Calculated properties

PBEsol gives NpAu₂Sn₂ in I4/mmm (remark: not the ground state; doubtful) a cell length a of 4.448 angstrom and a cell length c of 11.55 angstrom.
PBEsol predicts that LuAlTa₂O₈ in P2 has a cell length a of 4.745 angstrom, a lattice parameter b of 5.637 angstrom, a cell length c of 5.059 angstrom, a density ρ of 8.492 g cm⁻³, an average nearest-neighbor distance ⟨dNN⟩ of 1.937 angstrom and a conventional-cell β of 90.95 degrees.
HSE06 predicts that SrPbH₂O₂ClBr in P3m1 (+1.6% [112̄0] uniaxial strain) has a cell length a of 4.195 angstrom, a cell length c of 10.27 angstrom, a density ρ of 4.660 g cm⁻³, an average nearest-neighbor distance ⟨dNN⟩ of 1.829 angstrom, a shortest Pb–X distance (X in the first shell) of 2.503 angstrom and a longest center-to-vertex distance in the Pb coordination polyhedron of 2.533 angstrom.
r²SCAN gives W2Ru5 in R-3m a cell length a of 2.726 angstrom, a cell length c of 46.62 angstrom, a density ρ of 14.50 g cm⁻³, an average nearest-neighbor distance ⟨dNN⟩ of 2.704 angstrom, a shortest W–X distance (X in the first shell) of 2.723 angstrom and a longest center-to-vertex distance in the W coordination polyhedron of 2.759 angstrom.
HSE06+D3 gives BiNSe₂F₆ in Cmmm (remark: doubtful: two programs disagree under rev-vdW-DF2) a cell length a of 7.714 angstrom and a lattice parameter b of 8.127 angstrom.
r²SCAN predicts that Co₃CuSe₄S₄ in C2/m has a cell length a of 9.787 angstrom, a lattice parameter b of 6.923 angstrom, a cell length c of 7.700 angstrom, a density ρ of 5.530 g cm⁻³, an average nearest-neighbor distance ⟨dNN⟩ of 2.278 angstrom and a conventional-cell β of 128.0 degrees.
HSE06+D3 predicts that C₆H₁₂Se₂ in P1̄ (under an applied pressure of 0.5 GPa) has a cell length a of 4.463 angstrom, a lattice parameter b of 9.492 angstrom, a cell length c of 10.79 angstrom, a density ρ of 1.966 g cm⁻³, an average nearest-neighbor distance ⟨dNN⟩ of 1.185 angstrom and a shortest C–X distance (X in the first shell) of 1.088 angstrom.
PBEsol gives CuSe₂F in C222₁ (remark: doubtful) a cell length a of 6.543 angstrom.
r²SCAN gives TaWMoN₃ in R3 (-0.75% [0001] uniaxial strain) a cell length a of 4.980 angstrom, a cell length c of 17.22 angstrom, a density ρ of 13.55 g cm⁻³, an average nearest-neighbor distance ⟨dNN⟩ of 2.183 angstrom, a shortest N–X distance (X in the first shell) of 2.177 angstrom and a longest center-to-vertex distance in the N coordination polyhedron of 2.213 angstrom.
r²SCAN gives Ti₂Zr₂O in P4/mmm a cell length a of 4.522 angstrom, a cell length c of 4.081 angstrom, a density ρ of 5.854 g cm⁻³, an average nearest-neighbor distance ⟨dNN⟩ of 2.330 angstrom, a shortest Zr–X distance (X in the first shell) of 2.261 angstrom and a longest center-to-vertex distance in the Zr coordination polyhedron of 2.261 angstrom.
r²SCAN+D3(BJ) gives C₄N₅S₃ in P1̄ (under an applied pressure of 4.5 GPa) a cell length a of 3.906 angstrom, a lattice parameter b of 8.042 angstrom, a cell length c of 9.441 angstrom, a density ρ of 2.563 g cm⁻³, an average nearest-neighbor distance ⟨dNN⟩ of 1.424 angstrom and a shortest S–X distance (X in the first shell) of 1.613 angstrom. Experiment gives C4N5S3 (P-1) a = 4.446, b = 8.407, c = 9.671 Å (single crystal, 293 K, single-crystal X-ray diffraction, on the paper's own axes).
r²SCAN gives Zr₃Ti₂Si₃ in Cmcm (-1% isotropic strain within the (100) plane) a cell length a of 3.838 angstrom, a lattice parameter b of 11.18 angstrom, a cell length c of 13.25 angstrom, a density ρ of 5.299 g cm⁻³, an average nearest-neighbor distance ⟨dNN⟩ of 2.593 angstrom and a shortest Zr–X distance (X in the first shell) of 2.788 angstrom.
r²SCAN predicts that ordered InP₀.₂Sb₀.₈ in Cmmm (under an applied pressure of 2 GPa) has a cell length a of 5.629 angstrom, a lattice parameter b of 23.37 angstrom, a cell length c of 4.001 angstrom, a density ρ of 6.891 g cm⁻³, an average nearest-neighbor distance ⟨dNN⟩ of 2.953 angstrom and a shortest Sb–X distance (X in the first shell) of 3.010 angstrom.
r²SCAN+D3(BJ) gives Sb₂Si₃S₉ in P6₃/m (-1% isotropic strain within the (0001) plane) a cell length a of 8.325 angstrom, a cell length c of 11.79 angstrom, a density ρ of 2.892 g cm⁻³, an average nearest-neighbor distance ⟨dNN⟩ of 2.166 angstrom, a shortest Sb–X distance (X in the first shell) of 2.482 angstrom and a longest center-to-vertex distance in the Sb coordination polyhedron of 2.482 angstrom.
rVV10 gives C6H16O14 in P-1 (-1% biaxial strain in the (001) plane) a cell length a of 6.074 angstrom, a lattice parameter b of 6.874 angstrom, a cell length c of 7.297 angstrom, a density ρ of 1.984 g cm⁻³, an average nearest-neighbor distance ⟨dNN⟩ of 1.063 angstrom and a shortest H–X distance (X in the first shell) of 0.984 angstrom.
r²SCAN predicts that CdMnTe2 in R3m (remark: not the ground state) has a cell length a of 4.578 angstrom, a cell length c of 22.28 angstrom, a density ρ of 5.205 g cm⁻³ and an average nearest-neighbor distance ⟨dNN⟩ of 2.770 angstrom.